## Ga$_4$NAs$_3$ (space group Pmm2)
DFT-HSE06 results
volume: 19.5 Å³/atom

## La$_3$TlZn$_2$ (space group P$\bar{3}$m1)
PET-OMat-S (machine-learned potential) results
Debye temperature Θ$_D$ from the average sound velocity: 166.7 K

## HfTaSi$_2$C$_4$ (space group P3m1)
r2SCAN+rVV10 results
E$_f$: -0.14 eV atom⁻¹

## vaesite (NiS$_2$)
HSEsol results
calculated electronic band gap: 0.00 eV
lab value: band gap 0.3 eV (cubic pyrite, 300 K, optical studies)

## Pb$_4$S$_2$SeTe (space group I$\bar{4}$2m)
DFT-r2SCAN results
volume: 39.6 Å³/atom

## Al$_2$BNP$_2$ (space group Cm), on the lattice of Ga2BNP2
DFT-HSE06 results
lowest zone-center optical phonon frequency (negative if imaginary): 191.4 cm-1

## MnFeCo$_2$Ni$_6$ (space group Pm)
r2SCAN+rVV10 results
density of states N(E) averaged over approximately E$_F$ ± 0.4 eV: 0.960 states/eV per atom
spin polarization near E$_F$: -65.97 %
largest atomic spin magnetic moment: 3.366 μB
mixing enthalpy with respect to R3m FeCoNi$_3$ and R3m MnCoNi$_3$: 2.292 meV per atom

## HfTi2InB (space group P4/mmm)
DFT-r2SCAN results
calculated electronic band gap: 0.00 eV

## α-SnS (space group Pnma), -2% biaxial strain in the (100) plane
PET-OMAD-S (machine-learned potential) results
remark: doubtful: it relaxed to a cell whose proportions differ from the given one's by over 8%
volume: 22.7 Å³/atom
lab value: unstrained SnS (Pnma): volume 24.54 Å³/atom (diffraction)

## Hf$_2$Ge (space group I4/mcm), -1% biaxial strain in the (001) plane
DFT-HSE06 results
calculated electronic band gap: 0.00 eV
lab value: unstrained Hf2Ge (I4/mcm): band gap 0 eV (metallic, no gap)

## BaLu$_2$ZnSe$_5$ (space group I4/mcm)
PET-MAD-S 1.6 (machine-learned potential) results
lowest zone-center optical phonon frequency (negative if imaginary): 56.82 cm-1

## NaSr$_2$LaSe$_4$ (space group P2/m), -0.5% biaxial strain in the (001) plane
vdW-DF results
volume: 31.1 Å³/atom

## Hf$_2$NbC$_2$N (space group I4mm), on the lattice of Hf2ZrC2N
DFT (LDA) results
density of states N(E) averaged over approximately E$_F$ ± 0.2 eV: 0.306 states/eV per atom

## Cd2Hg3STe4 (space group Cm), -0.8% uniaxial strain along [010]
Stillinger-Weber (force field) results
E(ε) − E(0): 0.321 meV per atom
axial stress under uniaxial loading (tensile positive): -0.403 GPa

## Sc2ZrPd3 (space group P4/mmm)
DFT-r2SCAN results
volume: 18.0 Å³/atom

## LaAuOS (space group Cmme)
MS0 results
E$_f$: -2.15 eV atom⁻¹

## Cs2NiBr5 (space group I4mm)
DFT-PBEsol results
remark: doubtful: the gap is so narrow that the bands may be inverted
electron effective mass: 1.27 m₀

## MnC4 (space group Pnnm), in the MnB4 lattice
DFT-r2SCAN results
remark: doubtful
lowest zone-center optical phonon frequency (negative if imaginary): -283.5 cm-1

## GaGeBi (space group R-3m)
PBEsol+D3(BJ) results
remark: doubtful: it includes the strain energy of another functional's geometry
E$_f$: 0.18 eV atom⁻¹

## SrRh$_2$As$_2$ (space group P3$_2$21)
DFT-PBEsol results
calculated electronic band gap: 0.00 eV

## Mg$_2$In$_2$O$_5$ (space group R3m), +1.5% uniaxial strain along [0001]
DFT-r2SCAN results
E(ε) − E(0): 1.555 meV per atom
axial stress under uniaxial loading (tensile positive): 2.578 GPa

## Hf$_4$N$_3$O (space group Cmmm)
MACE-MPA-0 (machine-learned potential) results
lowest zone-center optical phonon frequency (negative if imaginary): 77.21 cm-1

## Ba$_2$P (space group Pnnm)
PET-OMat-S (machine-learned potential) results
E$_f$: -0.80 eV atom⁻¹

## Au$_2$Ga$_2$S$_3$Se (space group C2)
GAM results
electron effective mass: 0.38 m₀

## HfZrGe$_2$As$_2$ (space group P4mm)
DFT-r2SCAN results
volume: 18.7 Å³/atom

## SrHfF6 (space group Fm-3m)
DFT-PBEsol results
remark: without LO-TO splitting
highest optical phonon frequency at Γ: 622 cm-1

## YAu$_2$Si$_2$ (space group I4/mmm)
HSEsol results
calculated electronic band gap: 0.00 eV

## AgCuMgSnTe4 (space group I-4), +2% uniaxial strain along [001]
GW (G0W0@HSE06) results
calculated E$_g$ (direct): 0.852 eV

## BaLaS$_2$F (space group P4/nmm), +0.5% biaxial strain in the (100) plane
revPBE0 results
remark: without LO-TO splitting
highest optical phonon frequency at Γ: 371 cm-1

## TaP (space group Cmcm)
PET-MAD-S 1.6 (machine-learned potential) results
remark: without LO-TO splitting
highest optical phonon frequency at Γ: 448 cm-1
lab value: TaP (I41md): highest zone-centre phonon 411 cm⁻¹ (single crystal, Raman at room temperature)

## Cs$_2$SeF$_2$BrCl$_3$ (space group Fmm2)
DFT-r2SCAN results
average high-frequency dielectric constant: 2.987
static refractive index n(0) averaged over directions: 1.728

## TiTa2W (space group Immm)
DFT (LDA) results
density of states N(E) averaged over approximately E$_F$ ± 0.4 eV: 1.180 states/eV per atom